* ZrSrO$_{3}$ (Pm$\bar{3}$m), at 12 GPa: PBE+U calculated band gap 3.47 eV
* SnAlZn$_{3}$Ag$_{3}$ (Pm): r2SCAN meta-GGA calculated band gap 0.00 eV
* Cs4HfGeCl12 (R-3m): rSCAN calculated band gap 2.95 eV
* VMnCS (P3m1), +2.4% biaxial strain in the (0001) plane, other dimensions held: DFT (PBEsol) calculated band gap 0.00 eV
* Sn$_{2}$CuAg$_{5}$ (Pmm2), -0.5% uniaxial strain along [010]: PBEsol+D3 calculated band gap 0.00 eV
* Bi$_{2}$Ag$_{2}$SO$_{3}$ (Imm2): revPBE+D3(BJ) calculated band gap 0.37 eV
* Ga2AlAsSb2 (I-4m2): DFT (PBE) calculated band gap 0.00 eV
* NiPdPtFe (Pmmm), +2% uniaxial strain along [001], other dimensions held: optB86b-vdW calculated band gap 0.00 eV
* WMoSi4 (P2), +2% biaxial strain in the (001) plane, other dimensions held: DFT (PBEsol) calculated band gap 0.00 eV
* zinc-blende ZnS (F$\bar{4}$3m): r²SCAN+D4 calculated band gap 2.77 eV; vs expt.: band gap 3.54 eV (β, 300 K)
* ZnCdSSe (P3m1): DFT (PBE) calculated band gap 0.58 eV; vs expt.: Cd0.5Zn0.5S0.5Se0.5 (wurtzite, P63mc): band gap 2.43 eV (film, 300 K, optical transmission)
* Ge2Sn (P-3m1): DFT-LDA calculated band gap 0.00 eV